First-principles data

## B2 CuPd (Pm-3m)
MS2 results
density of states within about 0.4 eV of the Fermi energy: 1.117 states/eV per atom

## Ti2AlO (P63/mmc)
GGA-PBEsol results
density of states within about 0.4 eV of the Fermi energy: 0.548 states/eV per atom

## tetragonal KRbFe<sub>4</sub>Se<sub>4</sub> (P4/nmm), 2 + 2 superlattice
r²SCAN results
net magnetization: 1.31 μB per atom

## tetragonal NiPt<sub>2</sub> (I4/mmm)
DFT-LDA results
formation energy per atom: -0.06 eV/atom

## Heusler MnCo2Si (Fm-3m)
GGA-PBEsol results
density of states within about 0.4 eV of the Fermi energy: 0.386 states/eV per atom
spin polarization near the Fermi level: 58.99 %
maximum local spin moment: 2.936 μB
magnetocrystalline anisotropy energy (positive for an easy axis): 0.000 meV/atom
MCA energy density (+ easy axis, − easy plane): 0.000 MJ/m³
orbital moment m<sub>orb</sub> of the most strongly magnetic element: 0.013 μB
measured: ordered moment 3.57 μB (Heusler, for Mn); MnCo2Si (phase not stated): magnetic anisotropy constant 0.009 MJ/m³ (cubic anisotropy, magnitude only, in-plane easy axis [110], (001) epitaxial annealed film, Brillouin light scattering)

## HfTiWAl2Ga (Cm), 1 + 1 superlattice
GGA-PBEsol results
atomic volume: 16.4 Å³/atom

## monoclinic MgSrBa<sub>2</sub>Se<sub>2</sub>S<sub>2</sub> (Pm), 1 + 1 superlattice
HSE results
orientationally averaged effective hole mass (harmonic average): 0.531 m_0

## monoclinic Cd<sub>4</sub>Mg<sub>2</sub>S<sub>4</sub>TeSe (Cm)
GGA-PBEsol results
atomic volume: 26.1 Å³/atom

## cubic ZnCo<sub>4</sub>Hf (F-43m)
GGA-PBEsol results
density of states within about 0.4 eV of the Fermi energy: 1.236 states/eV per atom
spin polarization near the Fermi level: -43.04 %
polycrystalline shear modulus in the Voigt-Reuss-Hill approximation: 77.63 GPa
VRH Young's modulus: 206.5 GPa
elastic tensor component C<sub>11</sub>: 288.8 GPa
elastic tensor component C<sub>12</sub>: 159.4 GPa

## SrCaMgGa7 (Pmm2), 1 + 1 superlattice
r²SCAN results
average bond length from Ca to its 16 closest atoms: 3.397 Å

## trigonal Ga<sub>2</sub>CuNi<sub>3</sub>TiHf (P3m1), 1 + 1 superlattice
r2SCAN-L results
remark: doubtful: it includes the strain energy of another functional's geometry
formation energy per atom: -0.48 eV/atom

## monoclinic Mg<sub>2</sub>Ca<sub>2</sub>EuSrP<sub>2</sub>As<sub>2</sub> (Cm), 1 + 1 superlattice
GGA-PBEsol results
average bond length from Sr to its 9 closest atoms: 3.328 Å
average bond length from Eu to its 9 closest atoms: 3.263 Å

## orthorhombic Ni<sub>3</sub>CoSe<sub>2</sub>S<sub>2</sub> (Cmm2), 1 + 1 superlattice
rVV10 results
formation energy per atom: -0.34 eV/atom

## monoclinic K<sub>2</sub>CAs<sub>2</sub> (C2/m)
AM05 results
remark: doubtful: it includes the strain energy of another functional's geometry
formation energy per atom: 0.08 eV/atom

## chalcopyrite GaAgS<sub>2</sub> (I-42d)
HSE results
remark: doubtful: two programs disagree under PBEsol
calculated band gap E<sub>g</sub>: 2.27 eV
measured: band gap 2.6 eV

## orthorhombic InCdPt<sub>10</sub> (Cmmm), 2 + 2 superlattice
r²SCAN results
remark: doubtful: the average over energy may be far from the value at the Fermi level itself, and can even change the other way
density of states within about 0.4 eV of the Fermi energy: 0.806 states/eV per atom

## hexagonal VTi<sub>5</sub> (P-62m)
TM results
density of states within about 0.4 eV of the Fermi energy: 1.440 states/eV per atom

## monoclinic V<sub>2</sub>Co<sub>2</sub>Se<sub>3</sub>S<sub>3</sub> (Pm), 1 + 1 superlattice
MACE-MPA-0 (machine-learned potential) results
bulk modulus B: 64 GPa

## orthorhombic Zr<sub>2</sub>Hf<sub>2</sub>C<sub>3</sub>S (Cmm2), 2 + 2 superlattice
SevenNet-0 (machine-learned potential) results
atomic volume: 13.9 Å³/atom

## B2 RuV (Pm-3m)
DFT-LDA results
atomic volume: 12.9 Å³/atom
measured: volume 13.37 Å³/atom (diffraction)

## CaCoAuSiGe (P-4m2), 2 + 2 superlattice
GGA-PBEsol results
atomic volume: 17.1 Å³/atom

## rhombohedral ZrSeHBr (R3m)
HSE06+D3 results
calculated band gap E<sub>g</sub>: 2.53 eV

## orthorhombic Cr<sub>2</sub>ZrSe (Cmcm)
BEEF-vdW results
remark: not the ground state; doubtful
density of states within about 0.4 eV of the Fermi energy: 0.778 states/eV per atom

## monoclinic Al<sub>3</sub>ZrHf (Cc), 2 + 2 superlattice
MACE-MPA-0 (machine-learned potential) results
Debye temperature from elastic constants: 406.0 K

## Ta5VPdAu (Pmm2), 1 + 1 superlattice
PBEsol+DMFT results
largest screened d-shell local moment in the paramagnetic phase: 0.967 μB
maximum equal-time d-shell moment: 2.078 μB
quasiparticle mass enhancement: 1.373

## cubic Ni<sub>4</sub>ZrMg (F-43m)
EAM (force field) results
polycrystalline shear modulus in the Voigt-Reuss-Hill approximation: 57.67 GPa
VRH Young's modulus: 152.6 GPa
elastic tensor component C<sub>11</sub>: 201.8 GPa
elastic tensor component C<sub>12</sub>: 115.2 GPa
elastic tensor component C<sub>44</sub>: 69.82 GPa
highest Γ-point phonon frequency of the simulation cell: 351.9 1/cm

## Pd3Al (Pm-3m)
HSE results
atomic volume: 14.5 Å³/atom

## trigonal MnCuNaTeSe (P3m1), 3 + 3 superlattice
GGA-PBEsol results
atomic volume: 22.3 Å³/atom

## hexagonal YSiGe (P6/mmm), 1 + 1 superlattice
DFT-LDA results
density of states within about 0.4 eV of the Fermi energy: 0.477 states/eV per atom

## HfGe2 (Cmcm)
r²SCAN results
lattice parameter a: 3.781 Å
b-axis lattice constant: 15.03 Å
c: 3.743 Å
density: 10.11 g/cm3
average nearest-neighbor distance ⟨d<sub>NN</sub>⟩: 2.665 Å
average bond length from Hf to its 10 closest atoms: 2.871 Å
measured: a = 3.793 Å (polycrystal, powder X-ray diffraction, on the paper's own axes)

## orthorhombic FeZnNa<sub>2</sub>F<sub>6</sub> (Amm2), 2 + 2 superlattice
GGA-PBEsol results
average bond length from Fe to its 6 closest atoms: 2.075 Å

## monoclinic SnAuAgO<sub>2</sub> (C2/c)
r²SCAN results
average bond length from Sn to its 2 closest atoms: 2.127 Å